At the r2SCAN level, CsRbNaYCl6 (F-43m) (-2.4% biaxial strain in the (001) plane, other dimensions held) (remark: doubtful) shows a directionally averaged hole effective mass (harmonic mean) of 1.644 m_0.
According to LDA, C7H6Bi2 (P2_1, no. 4) has a directionally averaged hole effective mass (harmonic mean) of 0.830 m_0.
At the LDA level, Ba2 Se3 Sr2 Te1 (I4/mmm, no. 139) shows a directionally averaged hole effective mass (harmonic mean) of 0.386 m_0.
At the LDA level, monoclinic ZrO2 (remark: doubtful) shows a directionally averaged hole effective mass (harmonic mean) of 2.522 m_0.
At the PBEsol level, a two-dimensional crystal of Ge2 Se1 Te1 (-1.5% uniaxial strain along a shortest lattice vector) shows a directionally averaged hole effective mass (harmonic mean) of 0.118 m_0, an energy relative to the unstrained structure of 1.226 meV/atom and a 2D uniaxial stress σ (positive in tension) of -0.600 N/m.
At the r2SCAN level, C5 Ru1 Se5 (C2/c, no. 15) shows a directionally averaged hole effective mass (harmonic mean) of 1.064 m_0.
At the LDA level, ZrS3 (Cmcm) (+1% uniaxial strain along [001]) shows a directionally averaged hole effective mass (harmonic mean) of 1.271 m_0. As measured, unstrained ZrS3 (P21/m) has a hole mass of 0.49 m_e (along a, nano-ARPES).
At the r2SCAN level, Ag2 Ba2 S2 Se1 (C2/m, no. 12) shows a directionally averaged hole effective mass (harmonic mean) of 0.857 m_0.
According to PBEsol, Na3PS4 (Pmn21) (remark: doubtful) has a directionally averaged hole effective mass (harmonic mean) of 2.333 m_0.
At the r2SCAN level, Al4 Ga1 N1 P4 (Imm2, no. 44) (-1% uniaxial strain along [001]) shows a directionally averaged hole effective mass (harmonic mean) of 0.455 m_0, an energy relative to the unstrained structure of 0.544 meV/atom and a σ_uniaxial (tensile > 0) of -0.923 GPa.
According to optB86b-vdW, a two-dimensional crystal of Mo1 S3 Se1 W1 (+2% uniaxial strain in its plane, at right angles to a shortest lattice vector) (remark: doubtful) has a directionally averaged hole effective mass (harmonic mean) of 3.270 m_0.
At the PBEsol level, Ba4 Bi1 O8 Y1 (Cmmm, no. 65) (remark: doubtful) shows a directionally averaged hole effective mass (harmonic mean) of 3.001 m_0.